First-principles data

ScAlO3 (scandium aluminate) in R3c; DFT-PBEsol; elastic tensor component C33: 251.0 GPa; elastic tensor component C44: 104.1 GPa; Hill-averaged Poisson ratio: 0.269; longitudinal sound velocity v_l (polycrystalline): 8.950 km/s; transverse wave speed c_T in a polycrystalline solid: 5.029 km/s; Debye temperature Θ_D from the average sound velocity: 779.9 K [lab value: ScAlO3 (Pnma): longitudinal speed of sound 9.25 km/s (polycrystal, bulk density 4.15 g/cm3), transverse speed of sound 4.86 km/s (polycrystal, bulk density 4.15 g/cm3)]
Cu3AgO2 in R-3m; DFT (LDA); ΔH_f: -0.44 eV per atom
Bi4InSbTe9 in Cm, ultrathin sheet, 2-layer-thick film; HSE06+D3(BJ); calculated energy band gap: 0.63 eV
fluorite-type PtAl2 in Fm-3m; optB88-vdW; average DOS within approximately ±0.4 eV of the Fermi level: 0.397 states/eV per atom
Pd3AuInSn in P3m1, neutral In vacancy, 36-atom cell, from the pure elements; DFT-r2SCAN (remark: doubtful: it includes the strain energy of another functional's geometry); E_form: 2.11 eV
B8P3N5 in Cm; SevenNet-l3i5 (machine-learned potential) (remark: doubtful: it relaxed to a cell whose proportions differ from the given one's by over 8%); longitudinal sound velocity v_l (polycrystalline): 11.02 km/s; transverse wave speed c_T in a polycrystalline solid: 6.385 km/s; Debye temperature Θ_D from the average sound velocity: 1052 K
(110)-oriented CoNiAl2 surface in Pmm2, 4.3 Å slab; DFT-PBE; average distance from each atom to its closest neighbor: 2.453 Å; distance between the top and bottom atomic planes of the slab: 2.466 Å; shortest interatomic contact: 2.347 Å
cooperite (platinum monosulfide), (101) facet, 15.1 Å slab; GLLB-SC; calculated energy band gap: 1.01 eV [lab value: bulk PtS (P42/mmc): band gap 1.4 eV (powder, diffuse reflectance)]
(010)-oriented Ga3PAs2 surface in Imm2, 17.8 Å slab; DFT-r2SCAN; IP: 5.27 eV
Al3In3SbAs4P in Cm; SevenNet-0 (machine-learned potential); Voigt–Reuss–Hill shear modulus: 22.26 GPa; Young's modulus (Voigt–Reuss–Hill average): 58.77 GPa; maximum phonon frequency at Γ (simulation cell): 373.6 cm-1; formation energy referenced to the Cm phases of In6SbAs4P and Al6SbAs4P: -5.263 meV/atom; Hill-averaged Poisson ratio: 0.320; Vickers hardness predicted by an empirical model: 3.362 GPa
MgCdZn2O4 in Cm; PBE+D3+U (remark: doubtful); hole effective mass (harmonic mean over directions): 0.748 m₀
C15 CaPt2 in Fd-3m, Pt-site Zn, 1/16 substitution; DFT-PBE; substitution energy E_sub: 0.34 eV
Ga2Al2SbP3 in P3m1; PET-OMAD-S (machine-learned potential) (remark: doubtful: the cell and its end members may not have kept one structure); formation energy referenced to the P3m1 phases of GaAlP2 and GaAlSb2: 65.46 meV/atom
NbAs in I41md, (110) surface, 7.3 Å film; MACE-MPA-0 (machine-learned potential); surface energy γ: 1.70 J m-2
AgAlSSe in Cc, (010) surface, 12.2 Å film; DFT-r2SCAN; IP: 6.02 eV
zinc-blende ZnS; Stillinger-Weber (force field); mean atomic volume: 19.7 Å^3/atom [lab value: volume 19.84 Å³/atom (diffraction)]